Calculated properties

1. HoTiGe (P4/nmm): PBEsol+U D(E) averaged from about 0.4 eV below to about 0.4 eV above EF 1.829 states/eV per atom, electron spin polarization in an energy window around EF -43.46 %, largest local spin magnetic moment μ_spin 3.401 μ_B [lab value: ordered moment = 10 μB (for Ho, at 2 K, by neutron diffraction, on a powder)]
2. Ta2Te2Se3S3 (Pm), 1 + 1 superlattice: r²SCAN (remark: doubtful: it includes the strain energy of another functional's geometry) formation enthalpy -0.52 eV/atom
3. Ru4SiGe (Pmc21), 1 + 1 superlattice: LDA D(E) averaged from about 0.4 eV below to about 0.4 eV above EF 0.851 states/eV per atom
4. Mn2Ga2Se5, 2D form, parallel-stacked bilayer, Se on top of Ga: HSE largest local spin magnetic moment μ_spin 4.596 μ_B
5. CdHgSn2Se2 (Pccm), 1 + 1 superlattice: SCAN (remark: doubtful: it includes the strain energy of another functional's geometry) formation enthalpy -0.21 eV/atom
6. Mn2VSi (#216): LDA calculated band-gap energy 0.00 eV
7. Sr3Ca3SeTeS4 (C2), 2 + 2 superlattice: r²SCAN volume 27.5 Å3/atom
8. Fe4RbKSe4 (#129), superlattice with a 2 + 2 repeat: PET-OMat-S (machine-learned potential) incompressibility 22 GPa
9. LiIr2Si (#225): r²SCAN+rVV10 volume 11.9 Å3/atom
10. FePd2Ag (#123): WC net spin moment 0.88 μ_B/atom
11. Ta3Rh (#223): WC D(E) averaged from about 0.4 eV below to about 0.4 eV above EF 0.682 states/eV per atom
12. Ta3Ti3WIr5 (#65), superlattice with a 2 + 2 repeat: SevenNet-0 (machine-learned potential) (remark: doubtful: it relaxed to a cell whose proportions differ from the given one's by over 8%) G_VRH 35.00 GPa, VRH-averaged elastic modulus E 99.98 GPa, isotropic Poisson ratio (VRH) 0.428, longitudinal wave velocity of the polycrystalline aggregate 4.179 km s⁻¹, polycrystalline transverse sound velocity 1.480 km s⁻¹, Debye temperature ΘD from the average sound velocity 199.3 K
13. wurtzite magnesium sulfide (#186): HSE incompressibility 59 GPa [lab value: MgS (Fm-3m): bulk modulus = 78.9 GPa]
14. Hf3Ru2Ir (#123): HSE12s calculated band-gap energy 0.00 eV
15. Yb2PdPtSb2 (P-4m2), 1 + 1 superlattice: SevenNet-l3i5 (machine-learned potential) formation enthalpy -0.94 eV/atom
16. K2FeRuO6 (#166), superlattice with a 2 + 2 repeat: r²SCAN D(E) averaged from about 0.4 eV below to about 0.4 eV above EF 0.410 states/eV per atom, electron spin polarization in an energy window around EF 7.61 %, largest local spin magnetic moment μ_spin 3.503 μ_B
17. LaRuIrAsSi (#99), superlattice with a 1 + 1 repeat: r²SCAN formation enthalpy -0.96 eV/atom
18. ZnSbP (#160): r²SCAN calculated band-gap energy 0.00 eV
19. Pb3SnSe4 (#25): PET-OMAD-S (machine-learned potential) formation enthalpy -0.51 eV/atom
20. Al2SbAs (P-6m2), 3 + 3 superlattice: LDA D(E) averaged from about 0.4 eV below to about 0.4 eV above EF 0.345 states/eV per atom
21. YLuLa6O2 (#51), superlattice with a 2 + 2 repeat: HSE D(E) averaged from about 0.4 eV below to about 0.4 eV above EF 0.746 states/eV per atom
22. Pt2Co (#139): EAM (force field) volume 13.6 Å3/atom
23. L21 MnCo2Si: MACE-MPA-0 (machine-learned potential) formation enthalpy -0.45 eV/atom [lab value: formation enthalpy = -169.6 kJ/mol (powder, 298 K, high-temperature direct synthesis calorimetry)]
24. SrCaVO3 (P2/c), 2 + 2 superlattice: HSE (remark: not the ground state) formation enthalpy -2.67 eV/atom
25. Hf2Zr2C2SeS (#187), superlattice with a 1 + 1 repeat: PET-OMAD-S (machine-learned potential) elastic stiffness coefficient c44 135.4 GPa, highest Gamma-point phonon wavenumber of the calculated cell 580.6 cm⁻¹, isotropic Poisson ratio (VRH) 0.223, longitudinal wave velocity of the polycrystalline aggregate 5.775 km s⁻¹, polycrystalline transverse sound velocity 3.450 km s⁻¹, Debye temperature ΘD from the average sound velocity 458.6 K
26. cubic potassium tantalate: GGA-PBEsol volume 12.7 Å3/atom [lab value: volume = 12.69 Å³/atom (298 K, diffraction)]
27. TiSnS4 (#82), superlattice with a 1 + 1 repeat: WC calculated band-gap energy 0.93 eV
28. MoRh (P4/mmm): r²SCAN formation enthalpy -0.19 eV/atom
29. SrMg2SnGe (P4/mmm), 2 + 2 superlattice: r²SCAN D(E) averaged from about 0.4 eV below to about 0.4 eV above EF 0.319 states/eV per atom
30. BaSrCa2Ag2 (Amm2), 1 + 1 superlattice: LDA (remark: doubtful: it includes the strain energy of another functional's geometry) formation enthalpy -0.10 eV/atom
31. MnPtS4 (#12): r²SCAN+rVV10 strong-absorption onset (α = 10 μm⁻¹) 1.126 eV, R at 589 nm 40.88 %, refractive index at a wavelength of 589 nm 3.634, 589 nm extinction coefficient 1.764, refractive index at a wavelength of 193 nm 1.592, 193 nm extinction coefficient 1.089
32. Ca2CdZnSe4 (#25): PET-MAD-S 1.6+D3(BJ) (machine-learned potential) volume 29.7 Å3/atom